Computed values

Formula & Symmetry & System & Functional & Remark & Cell volume per atom [Å³ per atom] & experimental value \\
\hline
orthorhombic Li2AgBi & Cmcm & - & MACE-MPA-0 (machine-learned potential) & - & 22 & Li2AgBi (F-43m): volume = 19.10 Å³/atom (diffraction) \\
trigonal PbHf2SiO8 & P3m1 & - & SevenNet-0 (machine-learned potential) & - & 28 & - \\
ZrSn2PtSe8 & C2/m & - & WC & - & 26 & - \\
cubic CuAlCr4S8 & F-43m & (111) in-plane biaxial strain of -2% & DFT-PBEsol & - & 17 & - \\
InBP2 & P-4m2 & - & PW91 & - & 18 & - \\
Eu2Pt7In16 & Cmmm & - & PBE+U & - & 23 & - \\
VWS2Se2 & P3m1 & - & DFT (LDA) & doubtful & 18 & - \\
monoclinic Ti5NbC3N3 & Cm & uniaxial strain ε = -0.8% along [100] & DFT-r2SCAN & - & 10 & - \\
rhombohedral Ti2CN & R-3m & - & DFT-PBE & - & 10 & - \\
cubic Au3Ge & Fm-3m & - & DFT-r2SCAN & - & 18 & - \\
trigonal Ga3N2Sb & P3m1 & (0001) in-plane biaxial strain of +0.75% & r2SCAN+rVV10 & - & 17 & - \\
tetragonal Fe2Pt3Pd3 & P4mm & - & EAM (force field) & - & 14 & - \\
TiO2 & P3221 & - & PET-MAD-S 1.6 (machine-learned potential) & doubtful & 20 & TiO2 (P42/mnm): volume = 10.39 Å³/atom (300 K, diffraction) \\
trigonal ordered W0.5Mo0.5S1.5Se0.5 & P3m1 & external pressure of 2 GPa & rev-vdW-DF2 & - & 18 & - \\
trigonal MgCd2Zn3Se6 & P31m & uniaxial strain ε = -1.2% along [1-100] & DFT (LDA) & - & 24 & - \\
monoclinic ordered Sn0.25Ge0.75Te & C2/m & uniaxial strain ε = -1.6% along [001] & PET-MAD-S 1.6 (machine-learned potential) & - & 28 & - \\